{"compound": "arsenopyrite-type IrN2", "system": "+2.4% strain along [010], no Poisson relaxation", "method": "DFT-r2SCAN", "remark": "without LO-TO splitting", "top zone-centre optical mode [cm-1]": 863}
{"compound": "SnSe2", "space_group": "I4/mcm, tetragonal", "measured": "SnSe2 (P-3m1): band gap 1.0 eV (n-type)", "method": "DFT-r2SCAN", "calculated energy band gap [eV]": 0.00}
{"compound": "Ni3InAl2", "space_group": "P4/mmm, tetragonal", "method": "SCAN+rVV10", "V/N [Å³/atom]": 12.6}
{"compound": "SrCaSeTe", "space_group": "R3m", "method": "DFT-r2SCAN", "V/N [Å³/atom]": 31.7}
{"compound": "Nb5Ga", "space_group": "P2/m, monoclinic", "system": "+1.5% axial strain in the [100] direction", "method": "DFT-r2SCAN", "remark": "without LO-TO splitting", "top zone-centre optical mode [cm-1]": 237}
{"compound": "wurtzite ZnO", "space_group": "P6_3mc, hexagonal", "measured": "band gap 3.35 eV (300 K)", "method": "DFT-HSE06", "calculated minimum direct band gap [eV]": 2.510}
{"compound": "YFe2GeSi", "space_group": "I4mm, tetragonal", "system": "(001) in-plane biaxial strain of +0.75%", "method": "MACE-MPA-0 (machine-learned potential)", "remark": "without LO-TO splitting", "top zone-centre optical mode [cm-1]": 325}
{"compound": "Sc2In2AlN5", "space_group": "R3m", "method": "DFT (LDA)", "V/N [Å³/atom]": 10.9}
{"compound": "magnetite (Fe3O4)", "system": "+3% axial strain in the [001] direction", "method": "SevenNet-0 (machine-learned potential)", "elastic strain energy [meV/atom]": 2.621, "applied uniaxial stress (σ > 0 for tension) [GPa]": 2.648}
{"compound": "Zr8Pt2AgAu", "space_group": "I4/mmm, tetragonal", "system": "(100) in-plane biaxial strain of -2.4%, no out-of-plane cell relaxation", "method": "DFT-r2SCAN", "DOS within ~0.4 eV of EF [states/eV per atom]": 0.563, "elastic strain energy [meV/atom]": 22.26, "half-trace of the in-plane stress tensor (compression negative) [GPa]": -7.625}
{"compound": "Heusler CrFe2Ga", "space_group": "Fm-3m, cubic", "method": "DFT-PBEsol", "remark": "without LO-TO splitting", "top zone-centre optical mode [cm-1]": 291}
{"compound": "BaIn2O4", "space_group": "Fd-3m, cubic", "system": "P = 3 GPa", "measured": "BaIn2O4 (monoclinic, P21/c) at ambient pressure: band gap 2.8 eV (powder, diffuse reflectance)", "method": "DFT-HSE06", "calculated energy band gap [eV]": 3.18}
{"compound": "3R-MoTe2", "measured": "MoTe2 (P63/mmc): smallest direct gap 1.06 eV (roughly, as the A exciton's energy, at an unstated temperature, by spectroscopic ellipsometry, on exfoliated multilayer flakes)", "method": "GW (G0W0 from HSE06)", "calculated minimum direct band gap [eV]": 1.580}
{"compound": "In3Ga2AsSb4", "space_group": "R3m, rhombohedral", "method": "PET-OMAD-S (machine-learned potential)", "V/N [Å³/atom]": 30.9}
{"compound": "TaAlB4", "space_group": "P6/mmm, hexagonal", "method": "MS-PBEl", "DOS within ~0.2 eV of EF [states/eV per atom]": 0.128}
{"compound": "CsRbK2Se2", "space_group": "P4mm, tetragonal", "method": "DFT-PBEsol", "enthalpy of formation [eV/atom]": -1.07}
{"compound": "CoTe5", "space_group": "P2/m, monoclinic", "system": "P = 2 GPa", "method": "BEEF-vdW", "lowest zone-center optical phonon frequency (negative if imaginary) [cm-1]": -40.91}
{"compound": "Sr2ZnO3", "space_group": "Immm, orthorhombic", "method": "BEEF-vdW", "K0 [GPa]": 87}
{"compound": "SrY2O4", "space_group": "Pnma, orthorhombic", "measured": "band gap 6.1 eV (vacuum-ultraviolet reflectance)", "method": "r²SCAN+D3(BJ)-ATM", "calculated energy band gap [eV]": 4.29}
{"compound": "LaPt3B", "space_group": "P4mm, tetragonal", "method": "PET-OMAD-S (machine-learned potential)", "elastic tensor component C44 [GPa]": 48.53, "polycrystalline Poisson's ratio ν (Hill average)": 0.367, "longitudinal wave speed cL in a polycrystal [km/s]": 3.993, "shear sound speed (polycrystalline) [km/s]": 1.829, "Debye temperature ΘD from the average sound velocity [K]": 241.1}
{"compound": "AsTaO4", "space_group": "Cm, monoclinic", "method": "DFT-r2SCAN", "enthalpy of formation [eV/atom]": -2.20}
{"compound": "In6NP2As3", "space_group": "P3m1", "system": "+2% biaxial strain in the (0001) plane, other dimensions held", "method": "PET-OMAD-S (machine-learned potential)", "lowest zone-center optical phonon frequency (negative if imaginary) [cm-1]": 28.37}
{"compound": "AuRhTe2", "space_group": "R-3m, rhombohedral", "method": "DFT-PBEsol", "remark": "without LO-TO splitting", "top zone-centre optical mode [cm-1]": 234}
{"compound": "CuGe2Te3", "space_group": "Imm2", "method": "DFT-PBEsol", "DOS within ~0.2 eV of EF [states/eV per atom]": 0.379}